[PET-OMat-S (machine-learned potential)] Ni3Cu3Sn2 (Amm2, orthorhombic), -4.5% biaxial strain in the (001) plane: strain energy per atom = 32.60 meV atom⁻¹, direction-averaged in-plane stress σ_ip (positive for tension) = -8.472 GPa
[rigid-ion Morse (force field)] Ba2SrTi3O9 (Cm, monoclinic), +1% biaxial strain in the (001) plane (remark: doubtful): strain energy per atom = 2.894 meV atom⁻¹, direction-averaged in-plane stress σ_ip (positive for tension) = 3.618 GPa
[r2SCAN+rVV10] La2RuAlO6 (P4/mmm, tetragonal): density of states N(E) averaged over approximately E_F ± 0.2 eV = 0.351 states/eV per atom
[DFT-PBEsol] LaPt2Si2 (P4/nmm, tetragonal): theoretical energy gap = 0.00 eV [experiment: band gap = 0 eV (CaBe2Ge2 type, a metal, no gap)]
[optB88-vdW] Sn2CS2 (I4/mmm, tetragonal): density of states N(E) averaged over approximately E_F ± 0.2 eV = 0.275 states/eV per atom
[WC] cubic perovskite MgTiO3 (remark: without LO-TO splitting): highest Γ-point phonon frequency = 641 cm^-1 [experiment: MgTiO3 (R-3): highest zone-centre phonon = 714 cm⁻¹ (powder, 293 K, Raman spectroscopy)]
[PBE+D3(BJ)] SbSBr (Pnma, orthorhombic), +2.25% biaxial strain in the (001) plane: longest Sb bond length in the first coordination shell = 2.937 Å, ε_⊥ (normal to the (001) plane) = -2.128 %
[DFT-PBE] YBO3 (Pm-3m, cubic): hole effective mass (harmonic mean over directions) = 0.714 mₑ
[BLYP] TiN: mean atomic volume = 9.9 Å^3/atom [experiment: volume = 9.51 Å³/atom (diffraction)]
[DFT (LDA)] NbSeS (P-6m2) (remark: doubtful: it includes the strain energy of another functional's geometry): formation energy = -1.11 eV atom⁻¹
[rSCAN] NbVO5 (Cm, monoclinic), +1.6% biaxial strain in the (001) plane: theoretical energy gap = 1.85 eV
[DFT-PBEsol] NiWSi4 (F222, orthorhombic): mean atomic volume = 13.1 Å^3/atom
[SCAN] Ni, +0.8% uniaxial strain along [001]: mean atomic volume = 10.3 Å^3/atom [experiment: unstrained Ni (Fm-3m): volume = 10.94 Å³/atom (293 K, diffraction)]
[DFT (r2SCAN)] InAlAsSb (Pm): mean atomic volume = 28.8 Å^3/atom
[DFT (LDA)] Ca (Im-3m, cubic): density of states N(E) averaged over approximately E_F ± 0.2 eV = 1.412 states/eV per atom, average band velocity magnitude at E_F = 2.712 10⁵ m/s, energy per atom referenced to the I4/mmm structure = 0.00 meV atom⁻¹
[PET-OMat-S (machine-learned potential)] Ga4Al2P3As3 (Pm, monoclinic) (remark: without LO-TO splitting): highest Γ-point phonon frequency = 405 cm^-1
[PET-OMat-S (machine-learned potential)] HfNb2TiC4 (R3m, rhombohedral): lowest Γ-point phonon frequency excluding acoustic modes (imaginary reported as negative) = 107.3 cm^-1
[PET-MAD-S 1.6 (machine-learned potential)] C15 NaAu2, -1% biaxial strain in the (001) plane: strain energy per atom = 1.149 meV atom⁻¹, direction-averaged in-plane stress σ_ip (positive for tension) = -0.922 GPa
[DFT-PBEsol] CoRuPt2Ni4 (Pmmm, orthorhombic) (remark: doubtful: it includes the strain energy of another functional's geometry): formation energy = 0.03 eV atom⁻¹
[revPBE] PbZnSSe (Pmm2, orthorhombic): electron band mass = 0.34 mₑ
[AM05] Fe2CoNi2 (I4mm, tetragonal): magnetic moment = 1.54 μ_B/atom
[DFT (r2SCAN)] PbSrFeBiO6 (F-43m, cubic), at 9 GPa (remark: not the ground state; doubtful): mean atomic volume = 12.8 Å^3/atom
[GW (G₀W₀@PBE)] GaAlAs2 (P3m1, trigonal): theoretical energy gap = 1.29 eV
[DFT-PBEsol] V2O5 (C2/m, monoclinic), on the lattice of Ta2O5 (remark: doubtful: it relaxed to a cell whose proportions differ from the given one's by over 8%; without LO-TO splitting): highest Γ-point phonon frequency = 939 cm^-1 [experiment: unstrained V2O5 (layered V2O5 (PDF 41-1426), Pmmn): highest zone-centre phonon = 996 cm⁻¹ (powder, operando Raman spectroscopy)]